Formula & Space group & Case & Functional & Remark & Result & measured \\
\hline
Ag$_3$NO$_3$Se & #161 & - & AK13 & - & calculated widest band gap in the vicinity of the Fermi level 1.397 eV; calculated HOMO-LUMO gap 1.397 eV & - \\
Ga3Al5P7As & R3m & - & AK13 & - & calculated widest band gap in the vicinity of the Fermi level 2.628 eV; calculated HOMO-LUMO gap 2.628 eV & - \\
β-Ge$_3$N$_4$ & - & antimony-on-nitrogen substitution (site 2 of 2), 1 out of 16 & DFT-LDA & - & calculated widest band gap in the vicinity of the Fermi level 0.843 eV; calculated HOMO-LUMO gap 0.000 eV & - \\
TlBi$_2$Cl$_7$ & #2 & - & DFT-LDA & - & calculated widest band gap in the vicinity of the Fermi level 3.026 eV; calculated HOMO-LUMO gap 3.026 eV & - \\
Ga6As5Sb & P3m1 & Te substituting for Sb, 1 in 4 & HSE & - & calculated widest band gap in the vicinity of the Fermi level 0.739 eV; calculated HOMO-LUMO gap 0.000 eV & - \\
Bi$_2$Si$_3$O$_9$ & #176 & hydrogen-on-oxygen substitution (next to 2 Si), 1 out of 18 & HSE & - & calculated widest band gap in the vicinity of the Fermi level 3.944 eV; calculated HOMO-LUMO gap 0.000 eV & - \\
kagome-staircase Ni$_3$V$_2$O$_8$ & - & fluorine-on-oxygen substitution (site 2 of 3), 1 out of 16 & r²SCAN & doubtful & calculated widest band gap in the vicinity of the Fermi level 0.904 eV; calculated HOMO-LUMO gap 0.650 eV & undoped Ni3V2O8 (Kagome staircase, Cmce): band gap 2.29 eV (single crystal, 300 K, optical absorption) \\
RbIO$_3$ & #31 & fluorine-on-oxygen substitution (2-fold site), 1 out of 24 & PBEsol+D3 & doubtful & calculated widest band gap in the vicinity of the Fermi level 1.315 eV & undoped RbIO3 (R3m): optical gap 4.0 eV (at an unstated temperature) \\
tetragonal LiAlSe2 & I-42d & - & GW (G0W0 from r2SCAN) & - & calculated widest band gap in the vicinity of the Fermi level 4.446 eV; calculated HOMO-LUMO gap 4.446 eV & LiAlSe2 (Pna21): band gap 3.6 eV (powder, optical band gap) \\
NiCdF$_6$ & #148 & - & vdW-DF2 & - & calculated widest band gap in the vicinity of the Fermi level 1.369 eV; calculated HOMO-LUMO gap 1.369 eV & - \\
Hg$_2$Zn$_2$OF$_6$ & #227 & - & HSE & - & calculated widest band gap in the vicinity of the Fermi level 2.571 eV; calculated HOMO-LUMO gap 2.571 eV & - \\
GeSb4S7 & P-3m1 & - & rev-vdW-DF2 & - & calculated widest band gap in the vicinity of the Fermi level 0.317 eV; calculated HOMO-LUMO gap 0.317 eV & - \\
AgC$_4$N$_3$ & #46 & bromine-on-silver substitution, 1 out of 4 & HISS & - & calculated widest band gap in the vicinity of the Fermi level 3.643 eV; calculated HOMO-LUMO gap 3.643 eV & - \\
2H-YCuO$_2$ & - & ruthenium-on-yttrium substitution, 1 out of 8 & r²SCAN & doubtful & calculated widest band gap in the vicinity of the Fermi level 0.858 eV; calculated HOMO-LUMO gap 0.645 eV & undoped YCuO2 (phase not stated): optical gap 3.5 eV \\
LuCuO$_2$ & #194 & neutral interstitial helium atom, supercell size: 32 atoms & r2SCAN0 & - & calculated widest band gap in the vicinity of the Fermi level 4.595 eV; calculated HOMO-LUMO gap 4.595 eV & - \\
CaGa$_4$O$_7$ & #15 & selenium-on-oxygen substitution (site 1 of 4), 1 out of 14 & DD-r2SCANH & - & calculated widest band gap in the vicinity of the Fermi level 4.169 eV; calculated HOMO-LUMO gap 4.169 eV & - \\
ordered Ba$_2$AsCl$_{0.5}$I$_{0.5}$ & #10 & sulfur-on-chlorine substitution, 1 out of 4 & GW (G0W0 from r2SCAN) & doubtful & calculated widest band gap in the vicinity of the Fermi level 0.898 eV; calculated HOMO-LUMO gap 0.898 eV & - \\
LiVF$_6$ & #12 & - & GGA-PBEsol & - & calculated widest band gap in the vicinity of the Fermi level 3.117 eV; calculated HOMO-LUMO gap 3.117 eV & - \\
Li$_2$EuGeS$_4$ & #121 & - & HSE & - & calculated widest band gap in the vicinity of the Fermi level 2.139 eV; calculated HOMO-LUMO gap 2.139 eV; maximum site-projected spin moment 6.956 μB & band gap 2.54 eV \\
ordered In$_{0.2}$Al$_{0.8}$P$_{0.6}$Sb$_{0.4}$ & #8 & arsenic-on-phosphorus substitution (site 3 of 3), 1 out of 9 & DD-r2SCANH & - & calculated widest band gap in the vicinity of the Fermi level 1.702 eV; calculated HOMO-LUMO gap 1.702 eV & - \\
AlB$_4$N$_5$ & #82 & neutral interstitial oxygen atom, supercell size: 30 atoms & DD-RSH-CAM & - & calculated widest band gap in the vicinity of the Fermi level 6.251 eV; calculated HOMO-LUMO gap 6.251 eV & - \\
Ga7AlTe4Se4 & P3m1 & neutral Ga vacancy (site 3 of 7), 48-atom cell & HSE06+D3(BJ) & - & calculated widest band gap in the vicinity of the Fermi level 0.418 eV; calculated HOMO-LUMO gap 0.000 eV & - \\
Mg6ZrS8 & I4/mmm & Sb substituting for S (6-fold site), 1 in 16 & HLE16 & - & calculated widest band gap in the vicinity of the Fermi level 0.999 eV; calculated HOMO-LUMO gap 0.000 eV & - \\
AgCuCdSiS$_4$ & #82 & chlorine-on-sulfur substitution, 1 out of 16 & N12 & - & calculated widest band gap in the vicinity of the Fermi level 0.981 eV; calculated HOMO-LUMO gap 0.000 eV & - \\